First-principles data

Task: estimate the r2SCAN+U result for KFeO₂ [C2/c, No. 15].
Answer: mean atomic volume 17.7 Å3/atom
Experiment gives KFeO2 (Pbca) a volume of 15.55 Å³/atom (diffraction).

Q: What does DFT (r2SCAN) give for Li2BC [P3m1]?
A: The calculated density is 1.52 g cm⁻³, the formation energy ΔE_cp relative to the most competing phases is 14 meV/atom, the cohesive energy (E_coh) is 4.56 eV per atom and the N(E_F) is 0.13 per eV per atom.

Task: estimate the DFT (r2SCAN) result for K₂LiVO₄ [C2/m, No. 12].
Answer: calculated density 2.77 g cm⁻³, formation energy ΔE_cp relative to the most competing phases -28 meV/atom and cohesive energy (E_coh) 4.86 eV per atom

Q: What does r2SCAN+U, with Eu²⁺ and U = 5 eV give for Eu2SiSe4 [P21/m]?
A: The energy position of the first unoccupied 4f state from r²SCAN+U is 9.7 eV and the energy position of the topmost occupied 4f state from r²SCAN+U is -0.4 eV.

Q: What does hybrid DFT (HSE06) give for RbLiSc₂S₄ [R3̄m, No. 166]?
A: The calculated minimum direct band gap is 3.70 eV.

Task: estimate the r2SCAN+rVV10 result for SrCd₂TeO₆ [P1̄, No. 2].
Answer: formation enthalpy -1.80 eV per atom

Q: What does hybrid DFT (HSE06) give for CsK(ClO4)2 [Pm]?
A: The formation enthalpy is -0.63 eV per atom.

Q: What does DFT (r2SCAN) give for Lu2USc2Pt5 [Cmcm]?
A: The total magnetic moment per atom is 0.00 μ_B/atom.

Task: estimate the r2SCAN+U result for Li₂Co₂VO₄(AsO₄) [Amm2, No. 38].
Answer: formation enthalpy -1.92 eV per atom

Q: What does r2SCAN+D4 give for Cd(OH)2 [P31m]?
A: The calculated density is 4.87 g cm⁻³ and the formation energy ΔE_cp relative to the most competing phases is 40 meV/atom.
In experiments on Cd(OH)2 (C6, P-3m1), the density is 4.81 g/cm³.

Task: estimate the r2SCAN+U result for FeVO₄ [I4₁md, No. 109].
Answer: calculated minimum direct band gap 1.48 eV
When FeVO4 (P-1) is measured, the optical gap is 2.1 eV.

Q: What does DFT (PBE) give for YNi₂Al₃ [P6/mmm, No. 191]?
A: The calculated density is 4.97 g cm⁻³, the formation energy ΔE_cp relative to the most competing phases is -9 meV/atom, the cohesive energy (E_coh) is 4.66 eV per atom and the N(E_F) is 0.40 per eV per atom.